Calculated properties

Ca2O2BrCl2 (C2/m) was studied in DFT-PBEsol, where its bulk modulus equals 35 GPa. Within rigid-ion Morse (force field), lithium niobate-type magnesium titanate is found to have a bulk modulus of 195 GPa. When MgTiO3 (R-3) is measured, the bulk modulus is 161 GPa (single crystal, high-pressure single-crystal X-ray diffraction).